Simulation summary

W2VTe4Se2 in P3m1
functional: r²SCAN+rVV10
D_calc: 8.120 g/cm³
average nearest-neighbour interatomic distance: 2.654 Å
lattice parameter a: 3.479 Å
c: 21.20 Å
average distance from the V site to its 6 nearest neighbors: 2.535 Å

W3VTe8 in P-6m2
functional: rev-vdW-DF2
D_calc: 8.715 g/cm³
average nearest-neighbour interatomic distance: 2.728 Å
lattice parameter a: 3.553 Å
c: 28.29 Å
average distance from the Te site to its 3 nearest neighbors: 2.728 Å

Co10CuPd in Cm
functional: GGA-PBEsol
D_calc: 9.713 g/cm³
average nearest-neighbour interatomic distance: 2.433 Å
lattice parameter a: 4.954 Å
cell length b: 8.046 Å
c: 6.630 Å
lattice parameter β (conventional cell): 100.8 °

Heusler TiCo2Al, uniaxial [001] strain of +3%
functional: GGA-PBEsol
D_calc: 6.652 g/cm³
average nearest-neighbour interatomic distance: 2.501 Å
d_min(Ti–first shell): 2.501 Å
maximum first-shell Ti–neighbour separation r_max: 2.501 Å
average transverse strain: -1.108 %

YTiTa2O8 in I-4
functional: HSE06 hybrid DFT
D_calc: 7.662 g/cm³
average nearest-neighbour interatomic distance: 1.945 Å
lattice parameter a: 5.078 Å
c: 10.54 Å
average distance from the Ti site to its 8 nearest neighbors: 2.218 Å

LiCd2GaSe3S in Cm, ordered, space group Cm, 50% unlike pairs
functional: HSE06 hybrid DFT
D_calc: 4.706 g/cm³
average nearest-neighbour interatomic distance: 2.438 Å
lattice parameter a: 11.96 Å
cell length b: 8.121 Å
c: 8.290 Å
lattice parameter β (conventional cell): 90.21 °

Al6Si5 in R-3c
functional: r2SCAN meta-GGA
D_calc: 2.376 g/cm³
average nearest-neighbour interatomic distance: 2.463 Å
lattice parameter a: 11.29 Å
c: 11.48 Å
d_avg (Si site to first-shell neighbours): 2.526 Å

Ti4AlC2S in P-6m2
functional: r2SCAN meta-GGA
D_calc: 4.310 g/cm³
average nearest-neighbour interatomic distance: 2.270 Å
lattice parameter a: 3.132 Å
c: 12.45 Å
average distance from the S site to its 6 nearest neighbors: 2.488 Å

Zr2N2Te in P-3m1
functional: r2SCAN meta-GGA
D_calc: 6.683 g/cm³
average nearest-neighbour interatomic distance: 2.355 Å
lattice parameter a: 3.698 Å
c: 7.092 Å
minimum nearest-neighbour distance for Zr: 2.165 Å

Ti2Nb2C3 in R-3m
functional: r2SCAN meta-GGA
D_calc: 6.250 g/cm³
average nearest-neighbour interatomic distance: 2.168 Å
lattice parameter a: 3.128 Å
c: 29.88 Å
average distance from the Nb site to its 6 nearest neighbors: 2.238 Å

In2AsP in Imm2
functional: r2SCAN meta-GGA
D_calc: 6.356 g/cm³
average nearest-neighbour interatomic distance: 2.759 Å
lattice parameter a: 5.601 Å
cell length b: 5.602 Å
c: 22.35 Å

silicon(IV) chloride in C2/c
functional: HSE06+D3
D_calc: 1.804 g/cm³
average nearest-neighbour interatomic distance: 2.016 Å
lattice parameter a: 11.65 Å
lattice parameter β (conventional cell): 118.0 °
d_avg (Cl site to first-shell neighbours): 2.016 Å
measured: SiCl4 (phase not stated): density 1.9 g/cm³ (176 K)

Li3AgAl4O8 in R-3m
functional: HSE06 hybrid DFT
D_calc: 3.758 g/cm³
average nearest-neighbour interatomic distance: 1.854 Å
lattice parameter a: 5.735 Å
c: 16.96 Å
average distance from the Li site to its 2 nearest neighbors: 1.823 Å

Nb4O5 in I4/m
functional: r2SCAN meta-GGA
D_calc: 7.566 g/cm³
average nearest-neighbour interatomic distance: 2.163 Å
lattice parameter a: 6.816 Å
c: 4.267 Å
d_avg (O site to first-shell neighbours): 2.187 Å

Ir8Li3CuGe4 in I4/mmm
functional: r2SCAN meta-GGA
D_calc: 15.18 g/cm³
average nearest-neighbour interatomic distance: 2.553 Å
lattice parameter a: 5.988 Å
c: 11.67 Å
average distance from the Cu site to its 8 nearest neighbors: 2.561 Å

SnH3Cl in Cmc2_1
functional: HSE06+D3
D_calc: 2.752 g/cm³
average nearest-neighbour interatomic distance: 1.851 Å
lattice parameter a: 7.904 Å
cell length b: 5.685 Å
c: 8.442 Å
average distance from the Sn site to its 3 nearest neighbors: 1.688 Å

Mo4AlGeC2 in P-6m2
functional: r2SCAN meta-GGA
D_calc: 7.936 g/cm³
average nearest-neighbour interatomic distance: 2.272 Å
lattice parameter a: 3.072 Å
c: 12.99 Å
average distance from the Mo site to its 3 nearest neighbors: 2.120 Å

ErNiAs in F-43m
functional: GGA-PBEsol
D_calc: 9.328 g/cm³
average nearest-neighbour interatomic distance: 2.591 Å
lattice parameter a: 5.984 Å
average distance from the As site to its 4 nearest neighbors: 2.591 Å

platinum triiodide in P321
functional: r2SCAN meta-GGA
remark: doubtful
D_calc: 6.847 g/cm³
measured: PtI3 (phase not stated): density 7.414 g/cm³ (298 K)

Mn3TeO6 in R-3
functional: r2SCAN meta-GGA
D_calc: 5.331 g/cm³
average nearest-neighbour interatomic distance: 1.983 Å
lattice parameter a: 8.863 Å
c: 10.67 Å
average distance from the Te site to its 6 nearest neighbors: 1.933 Å
measured: density 5.19 g/cm³ (Mg3TeO6 type, pycnometry), a = 8.867, c = 10.673 Å (293 K, diffraction)

VMoB in Cmcm
functional: r2SCAN meta-GGA
D_calc: 7.708 g/cm³
average nearest-neighbour interatomic distance: 2.151 Å
lattice parameter a: 3.090 Å
cell length b: 14.45 Å
c: 3.045 Å
average distance from the V site to its 6 nearest neighbors: 2.283 Å

BaTiAs2 in P6_3/mmc
functional: r2SCAN meta-GGA
D_calc: 5.638 g/cm³
average nearest-neighbour interatomic distance: 2.801 Å
lattice parameter a: 3.965 Å
c: 14.49 Å
average distance from the Ti site to its 6 nearest neighbors: 2.661 Å

AlMo5W3 in Imm2
functional: r2SCAN meta-GGA
D_calc: 12.48 g/cm³
average nearest-neighbour interatomic distance: 2.697 Å
lattice parameter a: 3.145 Å
cell length b: 9.467 Å
c: 9.460 Å
average distance from the Al site to its 8 nearest neighbors: 2.758 Å

Ti4AuAl3 in P4/mmm
functional: r2SCAN meta-GGA
D_calc: 6.024 g/cm³
average nearest-neighbour interatomic distance: 2.819 Å
lattice parameter a: 2.828 Å
c: 16.17 Å
average distance from the Al site to its 12 nearest neighbors: 2.831 Å